With DFT (PBEsol), we obtain for monoclinic ordered Ga0.75Al0.25Sb0.25P0.25As0.5 in Pm, no. 6 (-0.75% (001) biaxial strain) (remark: doubtful) a hole effective mass (harmonic mean over directions) of 0.292 m_e.

With rev-vdW-DF2, we obtain for rhombohedral chromium tribromide (-0.5% axial strain in the [1-100] direction) a highest spin moment of any atom of 2.903 Bohr magnetons, a strain energy of 0.132 meV atom⁻¹ and a uniaxial stress (tension positive) of -0.274 GPa. Experiment gives unstrained CrBr3 (rhombohedral layered, R-3) an ordered moment of 2.74 μB (for Cr, 6 K, neutron powder diffraction).

With PET-OMat-S (machine-learned potential), we obtain for tetragonal lead iron tantalate in P4/mmm, no. 123 (+0.8% (001) biaxial strain) (remark: not the ground state) a strain energy of 1.685 meV atom⁻¹ and a half-trace of the in-plane stress tensor (compression negative) of 2.497 GPa.

Calculations on orthorhombic CoNiGeSi in Pmm2, no. 25 (+0.8% axial strain in the [001] direction) with DFT (PBEsol) yield a DOS within ~0.2 eV of E_F of 0.522 states/eV per atom, a mean carrier speed at the Fermi energy of 3.146 10⁵ m/s, a strain energy of 0.712 meV atom⁻¹ and a uniaxial stress (tension positive) of 2.345 GPa.

Calculations on a sheet of GeBi2S2Te2 with rSCAN (remark: doubtful) yield an electron affinity of 5.14 eV.

Calculations on monoclinic ordered Hf0.5Zr0.25Ti0.25O2 in C2/m, no. 12 with DFT (PBEsol) yield a calculated bandgap energy of 2.38 eV.

With PBE+D3(BJ), we obtain for a 2D form of AsSbSTe2 (+1.5% equibiaxial in-plane strain) (remark: doubtful) an ionisation energy of 6.03 eV.

Calculations on tetragonal LuSiGeNbO8 in I-4m2, no. 119 (P = 8 GPa) with DFT (r2SCAN) yield a low-frequency dielectric constant of 14.3.

Calculations on rock-salt hafnium carbide (+0.5% axial strain in the [001] direction) with SevenNet-l3i5 (machine-learned potential) yield a V/N of 12.6 Å3/atom.

Calculations on a 2D form of In6Te3Se2S with PBE+D3(BJ) yield a calculated minimum direct band gap of 1.253 eV.

With DFT (PBEsol), we obtain for orthorhombic IrSbSe in Pca2_1, no. 29 a lowest q = 0 optical phonon frequency ν_opt (minus sign if imaginary) of 99.44 1/cm.

With PET-MAD-S 1.6 (machine-learned potential), we obtain for monoclinic ordered Sn0.5Ge0.5Si2P4 in Pm, no. 6 a V/N of 22.2 Å3/atom.

Calculations on cubic Na6SbAsO8 in P23, no. 195 with MACE-MPA-0 (machine-learned potential) yield a Voigt–Reuss–Hill shear modulus of 14.08 GPa, a Hill-averaged Young's modulus of 38.30 GPa, a C11 of 91.99 GPa, a C12 of 22.29 GPa, a C44 of 6.86 GPa and a Poisson's ratio (Voigt–Reuss–Hill average) of 0.360.

Calculations on K2PO3F in Pnma (+2.4% uniaxial strain along [100], other dimensions held) with DFT (r2SCAN) (remark: doubtful) yield a hole effective mass (harmonic mean over directions) of 3.572 m_e.

With rev-vdW-DF2, we obtain for hexagonal MoVTe4 in P-6m2, no. 187 (-0.75% (0001) biaxial strain) a relative change in the (0001) interplanar spacing of 0.625 %.

Calculations on Li2Cr3SO8 in R-3m with PET-OMat-S (machine-learned potential) yield a lowest q = 0 optical phonon frequency ν_opt (minus sign if imaginary) of -229.8 1/cm.

Calculations on a 2D form of W3S5Se (uniaxial Δa/a_0 = +1.5%, with a the shortest lattice vector) with HSE06@PBE (remark: doubtful) yield an electron affinity of 3.46 eV.

Calculations on monoclinic ordered Ge0.5Si0.5O2 in C2, no. 5 with DFT (LDA) (remark: doubtful) yield a hole effective mass (harmonic mean over directions) of 3.631 m_e.

Calculations on trigonal ordered Ga0.5Al0.5N in P3m1, no. 156 with MACE-MPA-0+D3(BJ) (machine-learned potential) yield a V/N of 11.0 Å3/atom.

With LDA (VWN), we obtain for trigonal ordered W0.5Mo0.5SSe in P3m1, no. 156 (+1.5% (0001) biaxial strain) (remark: doubtful: it includes the strain energy of another functional's geometry) a strain energy of 14.17 meV atom⁻¹.

Calculations on tetragonal HfNbC2 in P4/mmm, no. 123 with DFT (PBEsol) yield a density of 10.61 g cm⁻³, a mean nearest-neighbor separation of 2.257 Å, a lattice constant a of 3.200 Å, a lattice parameter c of 4.514 Å and an average nearest-neighbor distance at the 6-coordinate Nb site of 2.261 Å.

With MACE-MPA-0 (machine-learned potential), we obtain for rhombohedral ordered Hf0.4Ti0.6N in R-3m, no. 166 (-1% axial strain in the [0001] direction) a V/N of 10.4 Å3/atom.

With DFT (PBEsol), we obtain for monoclinic ScGaO3 in C2/m, no. 12 a ΔE_f of -2.81 eV atom⁻¹.

With DFT (PBE), we obtain for rhombohedral Ti3HfCN3 in R3m, no. 160 a V/N of 10.3 Å3/atom.